GW (G₀W₀@PBE) gives MoSSe (P63mc) (+1.6% uniaxial strain along [1-100], other dimensions held) (remark: doubtful) a calculated minimum direct energy gap of 1.902 eV.
PET-MAD-S 1.6 (machine-learned potential) gives Mg5In (P-62m, No. 189) (+0.8% biaxial strain in the (0001) plane) an atomic volume of 22.7 Å^3/atom.
GGA-PBE predicts that AlSb (Pmmn) has an atomic volume of 23.8 Å^3/atom. Measurements on AlSb (F-43m) find a volume of 28.86 Å³/atom (diffraction).
DFT-LDA predicts that NiCo2S4 (Fd-3m) has a DOS within ~0.4 eV of EF of 0.497 states/eV per atom.
GGA-PBE predicts that B1 HfC (-0.5% biaxial strain in the (001) plane) (remark: without LO-TO splitting) has a highest optical phonon frequency at Γ of 441 cm-1.
GW (G₀W₀@PBEsol) gives ordered Ga0.75Al0.25N (Pm, No. 6) (at 20 GPa) a calculated minimum direct energy gap of 4.490 eV. Measurements on Ga0.75Al0.25N (alloy, P63mc) find a band gap of 3.95 eV (film, 106 nm, 300 K, spectroscopic ellipsometry).
GGA-PBE gives PtRu3GeSi3 (Pm, No. 6) an atomic volume of 14.5 Å^3/atom.
PET-MAD-S 1.6 (machine-learned potential) predicts that La2Pd3IrGa4 (P4mm, No. 99) has a bulk modulus of 103 GPa.
rev-vdW-DF2 gives ordered SnS0.125Se0.625Te0.25 (Pm, No. 6) (on the lattice of Ge8SSe5Te2) an average nearest-neighbor distance of 2.744 Å and a mean Sn-site bond distance (CN = 3) of 2.791 Å.
r²SCAN gives YNbCS (R3m, No. 160) a DOS within ~0.2 eV of EF of 0.246 states/eV per atom and a ⟨vF⟩ of 3.187 10⁵ m/s.
RPBE+D3 gives GaP (on the lattice of GaAs) a bulk modulus of 45 GPa. Experiment gives unstrained GaP (zincblende, F-43m) a bulk modulus of 91 GPa.
LAK gives YSc2AlN4 (I4/mmm, No. 139) (+3% uniaxial strain along [100], other dimensions held) a calculated band-gap energy of 0.96 eV.
r²SCAN predicts that ordered Mg0.5Zn0.5O (Pmmn, No. 59) has an electron band mass of 0.30 m₀.
MACE-MPA-0 (machine-learned potential) predicts that ordered RuGe0.5Si0.5 (P2_1, No. 4) (-1.6% uniaxial strain along [010]) has a strain-induced change in total energy of 2.060 meV/atom and a stress along the uniaxial loading direction (positive for tension) of -3.036 GPa.
PBE+D3(BJ) predicts that ordered NbW0.5Mo0.5Se4 (Pmm2, No. 25) (-2.25% uniaxial strain along [001], other dimensions held) has a strain-induced change in total energy of 5.792 meV/atom and a stress along the uniaxial loading direction (positive for tension) of -4.028 GPa.
PBE+D3(BJ) predicts that TaSe2 (P6_3/mmc, No. 194) has an atomic volume of 21.5 Å^3/atom. In the lab, TaSe2 (P63/mmc) shows a volume of 21.58 Å³/atom (diffraction).
DFT-LDA predicts that cubic diamond (C) has a polycrystalline longitudinal sound velocity of 18.14 km s⁻¹, a transverse wave speed cT in a polycrystalline solid of 12.24 km s⁻¹ and an elastic-constant Debye temperature TD of 2248 K. In the lab, it shows a longitudinal speed of sound of 18000 m/s (diamond), a transverse speed of sound of 12.8 km/s (diamond) and a Debye temperature of 1860 K (diamond, 3-layer polytype, calorimetric, fitted where Cm = half of 3R).
GGA-PBEsol predicts that InAl2BP4 (P3m1, No. 156) (+0.75% uniaxial strain along [0001]) (remark: without LO-TO splitting) has a highest optical phonon frequency at Γ of 669 cm-1.
HSE06@PBE predicts that ordered Ge0.1Si0.9 (I-4, No. 82) (on the lattice of SnSi9) has a calculated minimum direct energy gap of 1.880 eV.
GGA-PBE gives LaPdAl3 (I4mm, No. 107) a lowest zone-center optical phonon frequency (negative if imaginary) of 87.34 cm-1.
WC predicts that TiCr2Ge6 (C222, No. 21) has a DOS within ~0.2 eV of EF of 0.458 states/eV per atom, a spin polarisation near the Fermi level of -2.86 % and a largest on-site spin moment of 0.920 Bohr magnetons.
LAK predicts that VZrTiN3 (P3m1, No. 156) has a DOS within ~0.2 eV of EF of 0.476 states/eV per atom.
HSE06@PBE gives SrHfSe3 (P4mm, No. 99) a calculated band-gap energy of 1.18 eV.
GGA-PBE gives Li2AuGe (F-43m, No. 216) (at 1.5 GPa) a cell parameter a of 6.208 Å, a density of 7.868 g cm⁻³, an average nearest-neighbor distance of 2.688 Å, a minimum first-shell distance around Ge of 2.688 Å, a longest Ge–X distance (X = first-shell neighbor) of 2.688 Å and a dilatation ΔV/V of -2.187 %. In the lab, Li2AuGe (F-43m) at ambient pressure shows a = 6.17 Å (diffraction).